Al$_3$GaN$_4$ (space group P-43m) was studied in GW (G0W0@PBE), where its calculated band gap equals 4.7 eV. Experiment gives Al0.75Ga0.25N (alloy, wurtzite, P63mc) a band gap of 5.25 eV (film, 300 K, deep-UV photoluminescence).
B2 ScCu was studied in PBE, where its V/N equals 17 Å3/atom. As measured, it has a volume of 17.26 Å³/atom (diffraction).
Within PBEsol+D3(BJ), a film, in (10-10) orientation, of sodium bismuthide (Na$_3$Bi) (about 9 Å thick) is found to have a work function Φ of 3.1 eV.
Within LDA (VWN), In$_3$Te$_4$ (space group R-3m) is found to have a near-Fermi-level density of states (DOS, window half-width ≈ 0.2 eV) of 0.249 states/eV per atom.